PBEsol run on GeSiO4 in C2221, (001) in-plane biaxial strain of +2% finished: volume = 15 Å³/atom
PBE run on C40 MoSi2 (remark: without LO-TO splitting) finished: highest zone-center phonon = 405 cm-1 [measured: MoSi2 (I4/mmm): highest zone-centre phonon = 440 cm⁻¹ (Raman scattering)]
MACE-MPA-0 (machine-learned potential) run on RuNbN2 in P3m1 (remark: without LO-TO splitting) finished: highest zone-center phonon = 453 cm-1
PBE+D3 run on thortveitite-type In2Si2O7, +2.4% strain applied along the [100] axis finished: volume = 12 Å³/atom [measured: unstrained In2Si2O7 (C2/m): volume = 11.89 Å³/atom (300 K, diffraction)]
PBE run on BiPd in Cmc21 finished: density of states within about 0.4 eV of the Fermi level = 0.447 states/eV per atom
PBE run on Ti4ZnSnN2 in P-6m2, (0001) in-plane biaxial strain of -0.5% finished: density of states within about 0.2 eV of the Fermi level = 0.545 states/eV per atom
PW91 run on rutile PbO2, uniaxially strained by -3% along [001], zero transverse strain (remark: without LO-TO splitting) finished: highest zone-center phonon = 602 cm-1 [measured: unstrained PbO2 (P42/mnm): highest zone-centre phonon = 653 cm⁻¹ (Raman)]
PBE0 run on NaLiBi2O6 in R3 finished: calculated smallest direct gap = 2.337 eV
GW (G0W0@PBEsol) run on BaTe3 in P-421m finished: calculated band gap = 1.1 eV
vdW-DF-cx run on Sc3La in Fm-3m finished: density of states within about 0.2 eV of the Fermi level = 1.556 states/eV per atom, mean Fermi velocity = 2.464 10⁵ m/s, shear modulus (Hill average) = 19.21 GPa, Young's modulus (Hill average) = 51.17 GPa, elastic constant C11 = 55.93 GPa, elastic constant C12 = 48.19 GPa
PET-OMat-S (machine-learned potential) run on CoAg2Cu in P-6m2 finished: shear modulus (Hill average) = 36.25 GPa, Young's modulus (Hill average) = 98.63 GPa, elastic constant C11 = 175.4 GPa, elastic constant C12 = 108.2 GPa, elastic constant C13 = 77.59 GPa, elastic constant C33 = 183.8 GPa
SevenNet-0 (machine-learned potential) run on YCu in Pm-3m finished: volume = 21 Å³/atom